DFT results

compound  space group  case  functional  remark  result  lab value
Ba2KO6I  R-3, No. 148  -  SevenNet-l3i5 (machine-learned potential)  -  C11 82.82 GPa; C12 45.88 GPa; C13 39.30 GPa; C33 106.5 GPa; C44 9.30 GPa  -
YAgTe2  I-42d, No. 122  -  r2SCAN  -  conduction-band effective mass 0.98 mₑ  -
PbAg7  Fm-3m, No. 225  -  EAM (force field)  -  polycrystalline longitudinal elastic wave velocity vl 3.151 km/s; transverse wave speed cT in a polycrystalline solid 1.253 km/s; elastic Debye temperature θD 159.3 K  -
In2O2ClBr  Pmm2, No. 25  lattice parameters set to Tl2O2ClBr values  SCAN+rVV10  -  conduction-band effective mass 0.31 mₑ  -
Rh3Fe  P6_3/mmc, No. 194  -  PBEsol  not the ground state  density of states N(E) averaged over approximately EF ± 0.2 eV 1.307 states/eV per atom; spin polarization ratio near the Fermi energy 50.62 %; highest spin magnetic moment among all atomic sites 2.796 μB  -
CuNi2Sc3  P-3m1, No. 164  biaxial ε∥ = -2.4%, (0001) plane  r2SCAN  -  volume 15.6 Å3/atom  -
SnSrBaO4  Cmcm, No. 63  -  MACE-MPA-0 (machine-learned potential)  -  VRH shear modulus G 39.56 GPa; Young's modulus (Voigt–Reuss–Hill average) 105.1 GPa; ν (Hill average) 0.329; polycrystalline longitudinal elastic wave velocity vl 5.096 km/s; transverse wave speed cT in a polycrystalline solid 2.574 km/s; elastic Debye temperature θD 339.6 K  -
CoSe2  C2/m, No. 12  at 9 GPa  HISS  -  volume 15.6 Å3/atom  CoSe2 (Pa-3) at ambient pressure: volume 16.76 Å³/atom (diffraction)
YS  Fm-3m, No. 225  lattice parameters set to LaS values  LDA  -  density of states N(E) averaged over approximately EF ± 0.2 eV 0.564 states/eV per atom; avg. Fermi velocity vF 7.293 10⁵ m/s  -
Pb2Ta  Fddd, No. 70  +2% strain applied along the [010] axis  PET-OMat-S (machine-learned potential)  -  E(ε) − E(0) 3.436 meV atom⁻¹; uniaxial stress σ (positive in tension) 2.143 GPa  -
Li2RbSbCl6  R-3, No. 148  -  HSE06  -  calculated direct band gap 4.174 eV; hole effective mass mh* harmonically averaged over directions 4.620 mₑ  -
AlGaS3  Cmc2_1, No. 36  (010) in-plane biaxial strain of -2.25%, no out-of-plane cell relaxation  HSE06+D3  -  calculated VBM–CBM gap 3.64 eV  -
InAlS2Se  Cmc21  +1.5% biaxial strain in the (010) plane  r2SCAN+D3(BJ)  -  conduction-band effective mass 0.28 mₑ  -
Au2La3  I4/mmm, No. 139  -  HSE06  -  E_f -0.63 eV atom⁻¹  -
CuMo  R-3m, No. 166  -  vdW-DF3-opt1  -  density of states N(E) averaged over approximately EF ± 0.2 eV 0.731 states/eV per atom; avg. Fermi velocity vF 5.866 10⁵ m/s; energy relative to the Pmma phase 112.5 meV atom⁻¹  -
Cd2Au2ScY  P4/mmm, No. 123  biaxial ε∥ = +3%, (110) plane  PBEsol  -  volume 21.1 Å3/atom  -